Computed values

- rhombohedral Nb₂NiAgSe₆ [R3m], neutral Se vacancy: r²SCAN+rVV10 change in total cell magnetization due to one vacancy 0.00 Bohr magnetons
- Ba3MgNb2O9 [P-3m1], ion: O, by: vacancy, directions: 1: a learned potential (on structures that it relaxed and DFT didn't) MLIP energy barrier for oxygen migration via the vacancy mechanism 0.67 eV
- tetragonal WAg₂Se₄ [I4̄2m]: vdW-DF-cx enthalpy of formation -0.13 eV per atom
- Al-doped 4H-SiC (N_Al = 10^19.3 cm⁻³, T_growth = 1900 °C, anion share = 1): HSE06 defect energies in mass action (remark: in holes, at the solubility limit) doping limit in cm⁻³ (log10) 18.85
- tetragonal PaLaF₈ [P422], element: F, temperature: 800, vacancies: 0: PET-MAD, by classical dynamics (remark: an upper limit) log10 of the F tracer diffusivity (or its upper bound) at 800 K in the defect-free crystal from universal MLIP molecular dynamics -7.80 cm²/s, base-10 logarithm of the fluorine ionic conductivity (or its upper limit) in the pristine crystal at 800 K from molecular dynamics with a universal interatomic potential -2.69 S/cm
- tetragonal Co₂TbP₂ [I4/mmm]: r2SCAN volume 13.8 Å3/atom
- antifluorite Be2B [Fm-3m], interstitial H: r2SCAN H binding energy (one added atom) -0.28 eV, effective volume of one added hydrogen atom 2.5 Å^3, change in total magnetic moment of the cell on adding one H atom 0.00 Bohr magnetons
- rhombohedral AlGaPt [R3̄m], (0001) slab: PET-MAD (on structures that it relaxed, not DFT) dissociative adsorption barrier of gas-phase H₂ (MLIP, on MLIP-relaxed structures) 0.81 eV
- H₂N–Si–O–Si(CH₂)(O)–F dimer under +0.5% strain: PBE destabilization energy from strain and crowding 1.33 eV per dimer, ionisation energy I 4.59 eV
- GdLu2Cd3 [Cmmm]: r2SCAN calculated band gap 0.00 eV
- tetragonal LuSb₂O₄Cl [P42₁2], treated as non-magnetic: r2SCAN crystal density 6.60 g/cm³, cohesive energy of the solid 4.96 eV per atom
- tetragonal Ag₂SrSi₂ [I4/mmm]: PBE volume 20.5 Å3/atom; vs measured: volume = 20.11 Å³/atom (diffraction)
- tetragonal ZnPb₃BaF₁₀ [I4mm]: r2SCAN volume 15.7 Å3/atom
- Al2O3: α-Al2O3 with 3 H added, in charge state +1, structure 707ae8: r2SCAN net change in energy since the start -2.90 eV
- LaRh6AlGe3 [P-6m2]: r2SCAN magnetic moment per atom 0.00 Bohr magnetons per atom
- 1T-manganese dioxide [P3̄m1]: r²SCAN+U crystal density 4.33 g/cm³, energy above the lowest-energy combination of other phases 53 meV atom⁻¹; vs measured: MnO2 (pyrolusite, P42/mnm): density = 5.026 g/cm³ (given as specific gravity)
- rhombohedral TaTi₂CuS₆ [R3̄], (21̄1̄6) slab: r²SCAN+rVV10 vacuum work function 4.96 eV
- Heusler AlPt₂Sc, (110) slab: r2SCAN vacuum work function 4.10 eV
- trigonal ScZn₂O₂N [P3̄m1]: r2SCAN volume 11.8 Å3/atom
- (HF)(H₂O)(C₂H₅OH) system: counterpoise-corrected MP2/CBS with CCSD(T) correction for pairs nonadditive fraction of the interaction energy 15.5 %, lowest monomer removal energy 44.2 kJ mol⁻¹
- monoclinic Ti₂NiTe₄ [C2/m]: r²SCAN+rVV10 volume 22.8 Å3/atom
- monoclinic tetrapotassium pyrophosphate [C2/c], O interstitial: r2SCAN O binding energy (one added atom) -0.89 eV, effective volume of one added oxygen atom 15.4 Å^3, change in total magnetic moment of the cell on adding one O atom 0.00 Bohr magnetons
- Au–MgS–InP(110) heterostructure with 1 atomic planes of MgS: PBEsol log₁₀ D(E_midgap) 13.57 per eV and cm², work of separation per unit area 1.33 J m⁻²
- orthorhombic MgK₂O₂ [Ibam]: r2SCAN enthalpy of formation -1.89 eV per atom